{"formula": "SrNa₂GeS₄", "sg": "R3c, rhombohedral", "case": "single point on the r2SCAN geometry", "xc": "TASK", "calculated electronic band gap [eV]": 3.96, "experiment": "band gap 3.8 eV (powder, optical absorption edge)"}
{"formula": "red bronze Mo₃KO₉", "sg": "C2/m, monoclinic", "case": "single point on the r2SCAN geometry", "xc": "G0W0@r2SCAN", "calculated electronic band gap [eV]": 1.35}
{"formula": "cubic elpasolite MnKCs₂F₆", "xc": "r2SCANh", "calculated electronic band gap [eV]": 2.66}
{"formula": "Gd(NO3)(OH)2", "sg": "P21", "xc": "revPBE+D3", "calculated electronic band gap [eV]": 3.35}
{"formula": "Li2In2SiSe6", "sg": "Cc", "case": "on the r2SCAN+rVV10 structure", "xc": "G0W0@r2SCAN, plus r2SCAN's shift by spin-orbit coupling", "calculated electronic band gap [eV]": 2.97, "experiment": "optical gap 2.54 eV (at an unstated temperature)"}
{"formula": "Bi₇O₅F₁₁", "sg": "C2, monoclinic", "xc": "hybrid DFT (HSE06)", "remark": "it relaxed far from the starting structure", "calculated electronic band gap [eV]": 5.35, "experiment": "band gap 4.05 eV (UV-vis diffuse reflectance)"}
{"formula": "Pr₂Te₄O₁₁", "sg": "C2/c, monoclinic", "case": "single point on the r2SCAN geometry", "xc": "hybrid DFT (HSE06)", "remark": "4f levels left out", "calculated electronic band gap [eV]": 4.66}
{"formula": "CrLiGe₂O₆", "sg": "P2₁/c, monoclinic", "xc": "r2SCANh", "calculated electronic band gap [eV]": 4.12}
{"formula": "CsPbI2Br", "sg": "Pnma", "xc": "hybrid DFT (HSE06)", "calculated electronic band gap [eV]": 2.42}
{"formula": "cubic barium metastannate", "case": "single point on the r2SCAN geometry", "xc": "r2SCAN0", "calculated electronic band gap [eV]": 3.74, "experiment": "band gap 2.95 eV (cubic perovskite, single crystal, optical transmission)"}
{"formula": "gurimite (barium orthovanadate)", "xc": "HSEsol", "calculated electronic band gap [eV]": 5.52, "experiment": "band gap 3.8 eV (powder, diffuse reflectance)"}
{"formula": "strontium iron arsenide", "sg": "I4/mmm, tetragonal", "xc": "hybrid DFT (HSE06)", "calculated electronic band gap [eV]": 0.42}
{"formula": "Bi₃CsSe₅", "sg": "Pnma, orthorhombic", "case": "structure from r2SCAN with the rVV10 vdW correction", "xc": "r2SCANh", "calculated electronic band gap [eV]": 1.64}
{"formula": "greenockite (cadmium monosulfide)", "xc": "r2SCAN+D3", "calculated electronic band gap [eV]": 1.67, "experiment": "band gap 2.42 eV (wurtzite, at Γ)"}
{"formula": "beta-gallium sesquiselenide", "sg": "Cc, monoclinic", "case": "single point on the r2SCAN geometry", "xc": "QSGW with the vertex", "calculated electronic band gap [eV]": 2.63, "experiment": "band gap 1.98 eV (β, 300 K, electrical)"}
{"formula": "barium nickel tungstate", "sg": "Fm3̄m, cubic", "xc": "r2SCAN+rVV10", "calculated electronic band gap [eV]": 3.04, "experiment": "band gap 3.2 eV (powder, UV-visible diffuse reflectance)"}
{"formula": "InGdBa₂Te₅", "sg": "Cmc2₁, orthorhombic", "xc": "HSEsol", "calculated electronic band gap [eV]": 1.31}
{"formula": "trigonal dilithium hexafluorozirconate", "xc": "PBE0", "calculated electronic band gap [eV]": 9.94}
{"formula": "NbFeSb", "sg": "F-43m", "xc": "r2SCAN+D4", "calculated electronic band gap [eV]": 0.74, "experiment": "band gap 0.51 eV (at an unstated temperature, from high-temperature transport measurements)"}
{"formula": "rock-salt LaP", "sg": "Fm-3m", "case": "on the r2SCAN structure", "xc": "CAM-B3LYP", "calculated electronic band gap [eV]": 2.52}
{"formula": "MnCoNiLi₃O₆", "sg": "C2, monoclinic", "xc": "r2SCANh", "calculated electronic band gap [eV]": 2.91}
{"formula": "TlSe-type thallium indium telluride", "case": "structure from r2SCAN with the rVV10 vdW correction", "xc": "G0W0@HSE06", "calculated electronic band gap [eV]": 1.26, "experiment": "band gap 0.86 eV (indirect)"}
{"formula": "BaLiB₉O₁₅", "sg": "R3̄c, rhombohedral", "case": "single point on the r2SCAN geometry", "xc": "LC-ωPBE", "calculated electronic band gap [eV]": 13.05}
{"formula": "K3NaSn3Se8", "sg": "P4/nbm", "xc": "DFT (LDA)", "calculated electronic band gap [eV]": 1.34, "experiment": "K3NaSn3Se8 (tetragonal): band gap 2.2 eV"}
{"formula": "NaMnF3", "sg": "Pnma", "xc": "hybrid DFT (HSE06)", "calculated electronic band gap [eV]": 4.92}
{"formula": "chalcopyrite copper aluminum selenide", "xc": "B3LYP", "calculated electronic band gap [eV]": 2.43, "experiment": "band gap 2.7 eV (chalcopyrite, direct)"}
{"formula": "zinc-blende aluminum monophosphide", "sg": "F4̄3m, cubic", "case": "single point on the r2SCAN geometry", "xc": "B3LYP", "calculated electronic band gap [eV]": 2.96, "experiment": "band gap 2.45 eV (300 K)"}
{"formula": "scheelite-type potassium metaperiodate", "xc": "PBE+D3", "calculated electronic band gap [eV]": 2.38}
{"formula": "BaSrTi2O6", "sg": "Fm-3m", "xc": "B3LYP", "calculated electronic band gap [eV]": 3.54, "experiment": "BaSrTi2O6 (alloy, Pm-3m): band gap 3.46 eV (film, optical absorption edge)"}
{"formula": "B6P", "sg": "R-3m", "xc": "hybrid DFT (HSE06)", "calculated electronic band gap [eV]": 3.27, "experiment": "band gap 3.4 eV (rhombohedral, 298 K, indirect)"}
{"formula": "calcite (calcium carbonate)", "xc": "r2SCAN0", "calculated electronic band gap [eV]": 8.38}
{"formula": "Pb₂RbCl₅", "sg": "P2₁/c, monoclinic", "case": "structure from r2SCAN with the rVV10 vdW correction", "xc": "GLLB-SC", "calculated electronic band gap [eV]": 5.93, "experiment": "band gap 4.83 eV (monoclinic)"}